Calculated properties

| compound | space group | case | method | volume [Å³ per atom] | experiment |
|---|---|---|---|---|---|
| TiCrRu2N2 | P4mm | - | DFT (LDA) | 11 | - |
| Al3RuW | I4mm, #107 | - | DFT-PBE | 15 | - |
| CoFePt6 | I4/mmm, #139 | - | MACE-MPA-0 (machine-learned potential) | 15 | - |
| C6Si5Sn | P3m1, #156 | - | MACE-MPA-0 (machine-learned potential) | 11 | - |
| AlGaLaO6Y | R3, #146 | - | DFT-PBE | 11 | - |
| N6NbTa2V3 | P-6, #174 | biaxial ε∥ = +2%, (0001) plane | DFT-PBEsol | 11 | - |
| Ru | Fm-3m | - | DFT (LDA) | 13 | Ru (P63/mmc): volume 13.55 Å³/atom (diffraction) |
| Ti2WMoSi4 | Pm | +2% biaxial strain in the (001) plane | DFT (LDA) | 14 | - |
| HfO6PbSr2 | Fm-3m, #225 | at 4.5 GPa | MACE-MPA-0 (machine-learned potential) | 14 | - |
| cubic K2TeCl6 | Fm-3m | at 1 GPa | DFT-PBE | 29 | K2TeCl6 (Fm-3m) at ambient pressure: volume 28.96 Å³/atom (diffraction) |
| AsIn3NP | P3m1, #156 | uniaxial strain ε = +0.75% along [0001] | DFT-PBE | 24 | - |
| BiGa2LaO6 | P-3m1, #164 | - | MACE-MPA-0 (machine-learned potential) | 14 | - |